Calculated properties

Task: estimate the r2SCAN result for Pd$_3$Ni$_5$Nb in Imm2, No. 44 (on the lattice of NbPd3Au5) (remark: doubtful: the average over energy may be far from the value at the Fermi level itself, and can even change the other way).
Answer: electronic DOS in a window of about ±0.2 eV centered on the Fermi energy 0.926 states/eV per atom

Q: What does TM give for orthorhombic IrSi (+1% biaxial strain in the (001) plane)?
A: The volume per atom is 14.0 Å³/atom.
In experiments on unstrained IrSi (Pnma), the volume is 13.99 Å³/atom (diffraction).

Task: estimate the MS2 result for AlSr$_2$SbO$_6$ in Fm$\bar{3}$m, No. 225 (remark: doubtful: it includes the strain energy of another functional's geometry).
Answer: E$_{form}$ -2.63 eV/atom

Q: What does PBEsol give for Co$_3$Ru$_4$W in Cmm2, No. 35 (at 1.5 GPa)?
A: The net spin moment is 0.17 μB/atom.

Task: estimate the HSE06 result for V$_2$ErRb$_3$O$_8$ in P$\bar{3}$m1, No. 164 (+1.2% biaxial strain in the (11-20) plane) (remark: not the ground state).
Answer: maximum site-projected spin moment 2.957 μB

Task: estimate the r2SCAN result for CuNa$_5$N$_2$ in I4/mmm, No. 139 (at 4 GPa).
Answer: relative change in volume ΔV/V$_0$ -10.10 %

Q: What does rVV10 give for C12H14N4O6Hg in P-1 (remark: without LO-TO splitting)?
A: The highest Γ-point phonon frequency is 3372 cm^-1.

Task: estimate the PET-OMAD-S (machine-learned potential) result for Sn$_2$AgAu$_8$ in C2/m, No. 12.
Answer: E$_{form}$ -0.04 eV/atom

Q: What does PBEsol give for AlInCu$_2$O$_4$ in P2/m, No. 10?
A: The E$_{form}$ is -1.61 eV/atom.

Task: estimate the PET-OMAD-S (machine-learned potential) result for Al$_3$N$_2$As in I$\bar{4}$m2, No. 119 (remark: without LO-TO splitting).
Answer: highest Γ-point phonon frequency 599 cm^-1

Task: estimate the r2SCAN result for Pb5STe4 in R-3m (+2.25% biaxial strain in the (11-20) plane).
Answer: calculated smallest direct gap 0.967 eV

Task: estimate the HSE06 result for BaLaFe4O7 in I-4.
Answer: calculated band gap E$_g$ 0.00 eV

Q: What does PET-OMat-S (machine-learned potential) give for Sn$_3$In$_3$Ag$_4$ in P3m1, No. 156?
A: The bulk modulus B$_0$ is 50 GPa.

Q: What does r2SCAN give for Ga$_4$InHgSe$_8$ in P$\bar{4}$2m, No. 111 (+1% biaxial strain in the (001) plane)?
A: The volume per atom is 26.9 Å³/atom.

Task: estimate the revTPSS result for Ac2HfN2Se2 in I4/mmm.
Answer: hole effective mass m$_h$* harmonically averaged over directions 0.335 m_e

Q: What does PBEsol+SOC give for PbCo$_2$Mg in P4/mmm, No. 123?
A: The electronic DOS in a window of about ±0.2 eV centered on the Fermi energy is 0.626 states/eV per atom.